SiSe2 (Ibam) / HSE06+D3 / formation energy per atom -0.48 eV/atom [lab value: formation enthalpy -180 kJ/mol (298 K, thermochemical tables)]